Compound; Space group; System; Functional; Volume per atom [Å³/atom]; lab value
cuprostibite (dicopper antimonide); -; -; r2SCAN meta-GGA; 16.1; volume 16.28 Å³/atom (diffraction)
NbZr₁₁Rb₂Te₈; Cmmm, orthorhombic; -; r2SCAN meta-GGA; 29.6; -
Au₂PdSm; I4/mmm, tetragonal; -; r2SCAN meta-GGA; 19.4; -
DyOs2SiC; Cmcm; -; r2SCAN meta-GGA; 15.1; -
Cd₂K₂O₃; P2₁/c, monoclinic; -; r2SCAN+rVV10; 17.9; volume 18.24 Å³/atom (diffraction)
CdRb₂SiO₄; C222₁, orthorhombic; -; r2SCAN meta-GGA; 16.4; volume 16.46 Å³/atom (diffraction)
Cu₃ErCa₂; Amm2, orthorhombic; -; DFT (PBEsol); 22.2; -
ordered Sr₀.₂Ca₀.₈O; I4/m, tetragonal; -; r2SCAN meta-GGA; 14.5; -
PtBa₂; Pnma, orthorhombic; -; r2SCAN meta-GGA; 44.7; -
CaCuSi; P63/mmc; -; r2SCAN meta-GGA; 20.1; -
Pd2TiAl; P63/mmc; -; r2SCAN meta-GGA; 15.8; -
IrVGe; Pnma, orthorhombic; nonmagnetic calculation; r2SCAN meta-GGA; 14.4; -